Computed values

WSiO4 [I41md]
functional: MACE-MPA-0 (machine-learned potential)
remark: without LO-TO splitting
highest optical phonon frequency at Γ: 821 cm⁻¹

YZr2Au [P4mm]
functional: HSE06
remark: without LO-TO splitting
highest optical phonon frequency at Γ: 200 cm⁻¹

B2NP [P-4m2]
functional: LDA
calculated band gap: 0.38 eV

PdAs2 [C2/c]
functional: PBEsol
remark: doubtful: the gap is so narrow that the bands may be inverted
CBM effective mass: 0.10 m_e

BaZn [P4/mmm]
functional: MACE-MPA-0 (machine-learned potential)
E_f: -0.17 eV/atom

GaAl2SbP2 [Cm]
functional: HSE06
remark: doubtful
CBM effective mass: 0.34 m_e

Zn4SSeTe2 [P3m1]
functional: r2SCAN
calculated band gap: 0.96 eV

YNi2Cu4 [I4/mmm], lattice fixed to that of YNi2Zn4
functional: HISS
density of electronic states g(E) within roughly 0.2 eV on either side of the Fermi level: 0.329 states/eV per atom

Sn3PtO8 [Immm]
functional: HSE06
calculated band gap: 2.23 eV

CuAu-ordered GaAlAs2 [P-4m2], -2.25% biaxial strain in the (100) plane, other dimensions held
functional: r2SCAN
calculated band gap: 1.40 eV

Sr2Ir [Fm-3m]
functional: N12
density of electronic states g(E) within roughly 0.2 eV on either side of the Fermi level: 0.891 states/eV per atom
⟨vF⟩: 3.572 10⁵ m/s

MgHg3SSe2Te [Cm], +2.4% biaxial strain in the (100) plane
functional: r2SCAN
remark: without LO-TO splitting
highest optical phonon frequency at Γ: 304 cm⁻¹

CoCuAl2 [Cmme], lattice fixed to that of IrCuAl2
functional: r2SCAN
remark: doubtful
electron-phonon coupling parameter: 0.131
electronic mean free path at T = 300 K: 65.78 nm

Hf2RuAl3 [R-3m]
functional: N12
lowest optical-branch frequency at the BZ center (negative for an imaginary mode): 69.11 cm⁻¹

Ba2SrIn2P4 [C2/m]
functional: PBEsol
E_f: -0.82 eV/atom

AuMg5 [P-62m]
functional: PBEsol
E_f: -0.22 eV/atom

BiInSb2Te6 [Imm2]
functional: PBEsol
remark: without LO-TO splitting
highest optical phonon frequency at Γ: 138 cm⁻¹

BaSrMgAs2 [Cmc21], pressure: 2 GPa
functional: PBEsol
remark: doubtful
static k value: 16.3

TaWMo3 [I4mm]
functional: AM05
density of electronic states g(E) within roughly 0.2 eV on either side of the Fermi level: 0.380 states/eV per atom

TiNbNi2Zn2 [P-3m1], pressure: 10 GPa
functional: r2SCAN
density of electronic states g(E) within roughly 0.2 eV on either side of the Fermi level: 0.381 states/eV per atom

Ba2RuRhGe2 [P-4m2]
functional: PBEsol
incompressibility: 30 GPa

BaSr5Si2O10 [Fmm2]
functional: HSE03
calculated band gap: 4.96 eV

Hg4Te3S [P-43m]
functional: Stillinger-Weber (force field)
average volume per atom: 31.3 A^3/atom

BaTiMnAs2O [Pmmm]
functional: PBEsol
incompressibility: 76 GPa

WPt3Cu2 [P4/mmm]
functional: EAM (force field)
remark: doubtful: it relaxed to a cell whose proportions differ from the given one's by over 8%
shear modulus (VRH average): 50.96 GPa
Young's modulus (Voigt–Reuss–Hill average): 140.5 GPa
stiffness matrix element C11: 298.4 GPa
stiffness matrix element C12: 111.4 GPa
stiffness matrix element C13: 172.3 GPa
stiffness matrix element C33: 220.0 GPa

GaAlAsN [Pmc21]
functional: HSE06
calculated band gap: 0.63 eV

KCo2As2 [I4/mmm]
functional: PET-OMat-S (machine-learned potential)
E_f: -0.40 eV/atom

Pt2CoAl [P4/mmm]
functional: HSE12
average volume per atom: 14.0 A^3/atom

Zr4AlGa [I422]
functional: PBEsol
average volume per atom: 20.0 A^3/atom

Mg2YAs2 [P-3m1]
functional: HSE06
calculated band gap: 0.00 eV

PbCl4 [I-42m], at 4.5 GPa
functional: PET-OMat-S+D3(BJ) (machine-learned potential)
average volume per atom: 24.6 A^3/atom
observed: PbCl4 (C2/c) at ambient pressure: volume = 30.40 Å³/atom (150 K, diffraction)

SrLaF5 [C2/c]
functional: PBEsol
E_f: -4.02 eV/atom